Computed values

InAlB₂O₆ (R-3); HSE03; calculated energy gap: 5.75 eV
beta-Sn, (001) surface plane, 4.0 Å film; r2SCAN+rVV10; calculated energy gap: 0.00 eV [expt.: bulk Sn (I41/amd): band gap = 0 eV (a metal, no gap)]
3R-WS₂, two-dimensional (2D) nanosheet, 2 layers; PBE0@PBE; calculated energy gap: 2.56 eV [expt.: WS2 (R3m): optical gap = 2.02 eV (film, 1 layer, photoluminescence band centre)]
ZnMn₃N (Pm-3m); r2SCAN+rVV10; calculated energy gap: 0.00 eV